DFT results

Cs2RbZn3H9 (space group R-3m) | MACE-MPA-0 (machine-learned potential) | elastic constant C11 57.01 GPa | elastic constant C12 22.41 GPa | elastic constant C13 14.87 GPa | elastic constant C33 77.47 GPa | elastic constant C44 -10.67 GPa
CaC2N2Se2 (space group C2/c) | GW (G0W0@r2SCAN) | theoretical band gap 5.3 eV
magnesium mercury zinc telluride MgHg2Zn2Te5 (space group Imm2) | HSE | lattice constant a 4.496 Å | lattice constant b 4.503 Å | lattice constant c 32.02 Å | density 6.117 g/cm³ | mean distance to the nearest neighbour 2.747 Å
MoPt2-type Pt2V (space group Immm), -0.75% equibiaxial strain in (010) | PET-OMAD-S (machine-learned potential) | volume 14 Å³/atom [experiment: unstrained Pt2V (Immm): volume = 14.39 Å³/atom (diffraction)]